nickel diselenide (P-3m1, No. 164) was studied in LDA (remark: without LO-TO splitting), where its maximum zone-center phonon frequency (no LO-TO splitting) equals 275 cm-1.
Within r2SCAN+D3(BJ), PdGe2TeS4Se (P1) is found to have an average volume per atom of 21.4 A^3/atom.
Within HSE06+D3(BJ), SbAs3O4F4 (P1, No. 1) is found to have an average volume per atom of 17.0 A^3/atom.
Within PET-MAD-S 1.6 (machine-learned potential), Ga5PAs4 (I-4m2, No. 119) is found to have a bulk modulus B of 65 GPa.
Within r2SCAN, Rh2TiV3 (P4mm, No. 99) (remark: without LO-TO splitting) is found to have a maximum zone-center phonon frequency (no LO-TO splitting) of 329 cm-1.
CdPb3Se4 (C2/m, No. 12) (-1.5% isotropic strain within the (010) plane) was studied in HSE12 (remark: doubtful: the k-points may have missed a band edge, or a crossing of bands), where its calculated energy gap equals 1.40 eV.
Within HSE06+D3(BJ), tin disulfide (R-3m, No. 166) ([1-100] axis strained uniaxially by +1.5%) (remark: without LO-TO splitting) is found to have a maximum zone-center phonon frequency (no LO-TO splitting) of 373 cm-1. In experiments on unstrained SnS2 (P-3m1), the highest zone-centre phonon is 339 cm⁻¹ (single crystal, room-temperature far-infrared reflectivity).
PbCs2F6 (P-3m1, No. 164) was studied in PBEsol, where its polycrystalline shear modulus in the Voigt-Reuss-Hill approximation equals 10.06 GPa, its polycrystalline Young's modulus (Hill) equals 26.13 GPa, its C11 equals 38.70 GPa, its C12 equals 16.74 GPa and its C13 equals 14.60 GPa.
Within PET-OMAD-S+D3(BJ) (machine-learned potential), Zn3CdS3Te (P3m1, No. 156) is found to have a bulk modulus B of 66 GPa.
Within r2SCAN, WTiHfN3 (I4mm, No. 107) is found to have an isotropically averaged Drude plasma energy of 7.070 eV, a bare in-plane plasma frequency ωp,ab of 8.615 eV, a Drude plasma energy ħω_p along the c axis of 1.242 eV, an orientationally averaged ρλ figure of merit of 7.659 10⁻¹⁶ Ω m², a product of resistivity and electron mean free path in the ab plane of 5.161 10⁻¹⁶ Ω m² and a ρ0λ along c of 240.1 10⁻¹⁶ Ω m².
Cu2Nb (Immm, No. 71) (constrained to the NbNi2 lattice) was studied in r2SCAN, where its density of states within about 0.2 eV of the Fermi energy equals 0.606 states/eV per atom and its mean Fermi speed equals 3.829 10⁵ m/s.
Within HSE06, CaLa (R-3m, No. 166) is found to have a calculated energy gap of 0.00 eV.
Na2AuH5 (I4mm) was studied in PBEsol, where its electron effective mass equals 0.45 mₑ.
dimolybdenum nitride (R-3m, No. 166) was studied in PBEsol, where its density of states within about 0.2 eV of the Fermi energy equals 0.563 states/eV per atom, its mean Fermi speed equals 4.146 10⁵ m/s, its isotropically averaged Drude plasma energy equals 4.868 eV, its bare in-plane plasma frequency ωp,ab equals 5.214 eV, its Drude plasma energy ħω_p along the c axis equals 4.089 eV and its orientationally averaged ρλ figure of merit equals 9.553 10⁻¹⁶ Ω m².
Co3WSi4 (R3, No. 146) was studied in PBEsol, where its heat of formation equals -0.45 eV/atom.
Within SevenNet-0+D3(BJ) (machine-learned potential), SnIrTe (P21/c, No. 14) (remark: without LO-TO splitting) is found to have a maximum zone-center phonon frequency (no LO-TO splitting) of 203 cm-1.
InRu2Ta (Fm-3m, No. 225) was studied in PET-OMAD-S (machine-learned potential), where its aggregate compressional wave velocity VP equals 5.351 km s⁻¹, its transverse elastic wave velocity in the polycrystal equals 2.916 km s⁻¹ and its Debye temperature from elastic wave velocities equals 387.6 K.
anti-ThCr2Si2-type BiGd2O2 ([001] axis strained uniaxially by +1%) was studied in HSE06, where its calculated energy gap equals 0.00 eV.
GaZnTi2 (P4/mmm, No. 123) was studied in HSEsol, where its bulk modulus B equals 132 GPa.
HfPt2Se5Te (P3m1) (-2.4% biaxial strain in the (0001) plane, other dimensions held) was studied in r2SCAN+D3(BJ) (remark: doubtful: the gap is so narrow that the bands may be crossed or inverted), where its calculated energy gap equals 0.03 eV.
Within HISS+SOC, Al7Ag (C2/m, No. 12) is found to have a density of states within about 0.2 eV of the Fermi energy of 0.296 states/eV per atom.
Within PBEsol, CuZnAu4Cd2Ba2 (C222, No. 21) (remark: doubtful) is found to have a density of states within about 0.2 eV of the Fermi energy of 0.385 states/eV per atom.
Bi2SO6 (C2/c) was studied in LDA, where its direction-averaged hole mass mh (harmonic mean) equals 1.276 mₑ.
Cs2CaZn2Se3S (Cm) (on the lattice of Cs2SrZn2Se3S) was studied in HSE06 (remark: without LO-TO splitting), where its maximum zone-center phonon frequency (no LO-TO splitting) equals 242 cm-1.